Calculated properties

## MgO3Ti [P4mm]
DFT (PBEsol) results
unit cell dimension a: 3.687 Å
density ρ: 3.264 g/cc
average nearest-neighbor distance: 1.877 Å
mean Mg–neighbor distance (8 nearest neighbors): 2.475 Å
expt.: MgO3Ti (geikielite, rhombohedral, R-3): density = 3.896 g/cm³ (X-ray)

## Mo3S8V [P-6m2]
LDA (VWN) results
DOS near E_F (about ±0.4 eV): 0.209 states/eV per atom
max. atomic spin moment m_s: 0.004 Bohr magnetons

## Al2In2PSb3 [Pmm2]
RPBE+D3 results
remark: doubtful: it includes the strain energy of another functional's geometry
enthalpy of formation: -0.2 eV atom⁻¹

## SrCuNiAs2 [I-4m2], (100) surface, 8.3 Å film
DFT (PBEsol) results
surface energy: 1.0 J/m²

## Ag3In [P-6m2]
DFT (PBE) results
calculated band gap: 0.0 eV

## As2Ga3Sb [P3m1], (11-20) facet, 8.4 Å thick film
PET-OMat-S+D3(BJ) (machine-learned potential) results
surface energy: 0.7 J/m²

## L12 Cu3Pt, (111) facet, 8.5 Å thick film
WC results
remark: doubtful: it includes the strain energy of another functional's geometry
surface energy: 1.7 J/m²

## AlGa2N2Sb [Cm]
DFT (PBE) results
atomic volume: 18 Å3/atom

## pyrite-type OsSe2, bismuth-for-selenium substitution (Bi_Se), site fraction 1/16
DFT (PBE) results
remark: doubtful
DOS near E_F (about ±0.4 eV): 0.285 states/eV per atom

## Bi2O2Se [I4/mmm]
SevenNet-0+D3(BJ) (machine-learned potential) results
enthalpy of formation: -1.1 eV atom⁻¹
expt.: formation enthalpy = -0.907 eV per atom (give or take 0.035, at 298 K, from decomposition pressures)

## scheelite-type AgO4Re
DFT (PBEsol) results
unit cell dimension a: 5.341 Å
c: 11.32 Å
density ρ: 7.366 g/cc
average nearest-neighbor distance: 1.874 Å
mean Ag–neighbor distance (8 nearest neighbors): 2.516 Å
expt.: a = 5.35 Å (scheelite type), density = 7.05 g/cm³ (298 K)

## Cu2Pd5 [C2/m], (100) facet, 10.9 Å thick film
DFT (PBE) results
surface energy: 1.5 J/m²

## Li3O4Sb [I4/mmm], (100) facet, 6.2 Å thick film
DFT (PBEsol) results
surface energy: 0.7 J/m²

## CuPt-ordered AlInP2 [R3m], (11-20) facet, 6.1 Å thick film
HSE06@PBE results
calculated band gap: 1.3 eV
expt.: In0.5Al0.5P (zincblende random alloy, F-43m): smallest direct gap = 2.6 eV (film, low-temperature optical absorption)

## O4SiTi [C2], tantalum-for-titanium substitution (Ta_Ti), site fraction 1/6
optB88-vdW results
remark: doubtful
net μ_spin per cell: 0.089 Bohr magnetons
max. atomic spin moment m_s: 0.018 Bohr magnetons

## GaS2SeTi2 [C2], (100) facet, 3.5 Å thick film
DFT (PBE) results
workfunction: 4.1 eV

## Sr2ZnWO6 [P21/c], (010) surface, 5.7 Å film
PET-OMAD-S (machine-learned potential) results
surface energy: 0.9 J/m²

## Sr2TiSnO6 [I4/m]
MACE-MPA-0 (machine-learned potential) results
enthalpy of formation: -2.8 eV atom⁻¹

## CoGe2NiV2 [P-4m2]
r2SCAN meta-GGA results
remark: doubtful
DOS near E_F (about ±0.4 eV): 0.486 states/eV per atom
near-E_F spin polarization: 83.97 %

## AlSi3Ti2 [Amm2], (010) facet, 3.6 Å thick film
PET-OMAD-S (machine-learned potential) results
surface energy: 2.1 J/m²

## γ-AlTi [P4/mmm], indium-for-aluminum substitution (In_Al), site fraction 1/16
r2SCAN meta-GGA results
ΔE_sub: 0.5 eV

## BiSSbTe2, sheet
HSE06@PBE results
EA: 4.2 eV

## β-AlH3, neutral aluminum vacancy (V_Al), supercell size: 64 atoms, chemical potential limit: Al-rich
r2SCAN+D3(BJ) results
remark: doubtful: it includes the strain energy of another functional's geometry
formation enthalpy: 8.6 eV

## Co2Rh [P-3m1], (10-10) facet, 6.8 Å thick film
DFT (PBEsol) results
workfunction: 4.4 eV